First-principles data

vacancy-ordered double perovskite Cs2TeCl6, biaxial ε_∥ = -1%, (001) plane / DFT-r2SCAN / average electron effective mass: 0.66 m₀
Al2InN3 (space group Cmc2_1, No. 36), biaxial ε_∥ = +1%, (001) plane / GLLB-SC / theoretical minimum direct band gap: 3.646 eV
GaIn3P4 (space group R3m, No. 160) / PBEsol+D3(BJ) / average electron effective mass: 0.09 m₀
Mo2TiCN2 (space group P-3m1, No. 164) / WC / theoretical electronic band gap: 0.00 eV
orthorhombic SnSe (space group Pnma, No. 62), [001]–[100] shear strain: +1.5% / rev-vdW-DF2 / hole conductivity effective mass (directional harmonic mean): 0.257 m₀ / energy difference ΔE with respect to the unstrained lattice: 0.291 meV per atom / shear stress component: 0.230 GPa [measured: unstrained SnSe (orthorhombic, Pnma): hole mass 0.15 m_e (density-of-states)]
W2Mo (space group Fmmm), -1.5% uniaxial strain along [100] / EAM (force field) / energy difference ΔE with respect to the unstrained lattice: 4.424 meV per atom / uniaxial tensile stress (negative in compression): -5.946 GPa
Nb2CN (space group I4/mmm) / DFT-PBE / N(E) within ~0.4 eV of E_F: 0.451 states/eV per atom / relative energy E_rel (reference: P4/nmm ordering): -6.422 meV per atom
SnAlPr (space group I4_1md, No. 109), biaxial ε_∥ = -3%, (001) plane / SevenNet-0 (machine-learned potential) / energy difference ΔE with respect to the unstrained lattice: 10.18 meV per atom / direction-averaged in-plane stress σ_ip (positive for tension): -2.184 GPa
Zr4CN3 (space group Cmmm, No. 65) / TPSS / N(E) within ~0.2 eV of E_F: 0.277 states/eV per atom
LiC (space group Fm-3m) / PET-OMat-S (machine-learned potential) / relative energy E_rel (reference: Immm structure): 1942 meV per atom
Mg3ZnCd2S3Se3 (space group Cm), +3% uniaxial strain along [010], other dimensions held / PET-MAD-S 1.6 (machine-learned potential) / energy difference ΔE with respect to the unstrained lattice: 5.953 meV per atom / uniaxial tensile stress (negative in compression): 2.510 GPa
Cr2Nb2CN (space group P4mm, No. 99), +3% [100] uniaxial strain, lateral dimensions fixed / PET-OMAD-S (machine-learned potential) / energy difference ΔE with respect to the unstrained lattice: 12.18 meV per atom / uniaxial tensile stress (negative in compression): 11.23 GPa
NiPdRhFe (space group Pmmm, No. 47) / PET-OMat-S (machine-learned potential) / bulk modulus K: 158 GPa
Al3GaIn2N6 (space group Cm, No. 8) / HSE06@PBE / theoretical electronic band gap: 2.78 eV
ScLaO3 (space group P2/m, No. 10) / MACE-MPA-0 (machine-learned potential) / bulk modulus K: 103 GPa
Al (space group Fm-3m, No. 225), initial structure: fcc / optB88-vdW / volume: 16.6 Å^3/atom [measured: volume 16.60 Å³/atom (diffraction)]
ZrSn2PtSe8 (space group C2/m) / DFT-r2SCAN / density ρ: 6.099 g/cm³ / mean nearest-neighbour (NN) spacing: 2.602 Å / a-axis length: 13.13 Å / b: 7.734 Å / lattice parameter c: 7.470 Å / β (conventional cell): 124.0 deg
NbHfN2 (space group C2/m, No. 12), ordered, space group R-3m / DFT-r2SCAN / density ρ: 11.15 g/cm³ / mean nearest-neighbour (NN) spacing: 2.217 Å
NbTiSi2 (space group Cmmm, No. 65), biaxial ε_∥ = -2.4%, (001) plane / DFT-PBEsol (remark: without LO-TO splitting) / highest-frequency Γ mode without LO–TO splitting: 381 cm-1
TiZr2HfN4 (space group C2/m, No. 12), +2% [001] uniaxial strain, lateral dimensions fixed / DFT-r2SCAN / N(E) within ~0.2 eV of E_F: 0.373 states/eV per atom / energy difference ΔE with respect to the unstrained lattice: 5.991 meV per atom / uniaxial tensile stress (negative in compression): 8.508 GPa
Nb4TaP5 (space group P-6m2, No. 187), biaxial ε_∥ = -1%, (0001) plane / DFT-PBE / volume: 15.8 Å^3/atom
NaCl-type CsCl / GW (G0W0 from PBE) / theoretical minimum direct band gap: 7.515 eV [measured: CsCl (Pm-3m): band gap 8.3 eV]
Sn2PbSrO6 (space group I-42m, No. 121), -0.5% strain applied along the [110] axis / DFT-PBE / volume: 13.8 Å^3/atom
Ba2BiTaO6 (space group R-3), -3% biaxial strain in the (0001) plane / WC / theoretical minimum direct band gap: 2.540 eV [measured: Ba2BiTaO6 (R-3): band gap 3.2 eV (film, 40 nm, optical absorption)]